Calculations on W2CrFeN4 [No. 11] with DFT-r2SCAN yield a formation energy of -0.51 eV per atom.
Calculations on Be2SiS4 [No. 81] (temperature: 300) with Boltzmann equation in PET-MAD, on a structure that the potential relaxed and DFT didn't yield a mean lattice thermal conductivity at 300 K by the Boltzmann equation in a learned potential of 10.92 W/(m K), a mean lattice thermal conductivity with one isotope of each element at 300 K by the Boltzmann equation in a learned potential of 11.35 W/(m K), a mean width of the phonons, as a share of their frequency, at 300 K by the Boltzmann equation in a learned potential of 0.46 %, a share of the lattice thermal conductivity that is tunnelling between modes at 300 K by the Boltzmann equation in a learned potential of 5.05 %, a share of the heat-carrying phonons' scattering that is by four-phonon collisions at 300 K by the Boltzmann equation in a learned potential of 7.0 % and a free path beyond which half of the heat is carried at 300 K by the Boltzmann equation in a learned potential of 41.4 nm.
With r²SCAN+U, we obtain for TlFeO3 [Pnma] a volume of 11.4 Å³ per atom. In the lab, it shows a volume of 11.28 Å³/atom (diffraction).
With DFT-r2SCAN, we obtain for MAX-phase SnHf2N a formation energy of -1.09 eV per atom.